{"compound": "AlN", "space_group": "Fm-3m", "method": "DFT (r2SCAN)", "volume [Å³/atom]": 8, "lab value": "AlN (P63mc): volume = 10.43 Å³/atom (diffraction)"}
{"compound": "tetragonal Co5SiB2(105) surface", "space_group": "I4/mcm", "method": "DFT (r2SCAN)", "surface energy [J/m2]": 2.5}